Calculated properties

## 1T-ZrS2 [P-3m1]
optB86b-vdW results
crystal density: 3.83 g/cc
formation energy with respect to competing phases: -40 meV per atom
experiment: density 3.82 g/cm³ (hexagonal, 298 K)

## CdSb2O6 [P-31m]
r2SCAN, quasi-harmonic to first order results
r2SCAN-calculated mean Grüneisen constant at 300 K: 1.02
r2SCAN thermal pressure coefficient at 300 K: 2.42 MPa/K

## gadolinium aluminate perovskite
HSE06 hybrid DFT results
calculated minimum direct band gap: 6.92 eV
crystal density: 7.45 g/cc
formation energy with respect to competing phases: -8 meV per atom
experiment: optical gap 7.08 eV (host exciton energy), density 7.44 g/cm³ (perovskite, from unit-cell volume)

## LiCl [P63mc], (10-10) surface, atoms: as cut
band alignment in G0W0 (on r2SCAN's bands) results
G0W0 ionization potential: 9.35 eV
electron affinity χ at the G_0W_0 level: -0.07 eV

## Sr2LuNbO6 double perovskite
r2SCAN meta-GGA results
crystal density: 6.50 g/cc
formation energy with respect to competing phases: -47 meV per atom
cohesion energy: 6.54 eV/atom

## Mg16Cr7PN24 [Pm]
HSE06 hybrid DFT results
calculated energy band gap: 1.8 eV

## TiNbTe4 [P2/m]
vdW-DF3-opt2 results
calculated energy band gap: 0.0 eV

## dysprosium niobate (DyNbO4) [I4_1/a], interstitial N
the study of a defect (r2SCAN, against HSE06's band edges) results
defect formation energy at mid-gap under the most favorable growth conditions: 5.35 eV
ΔE_f of the interstitial (E_F at mid-gap, μ of the pure element): 4.32 eV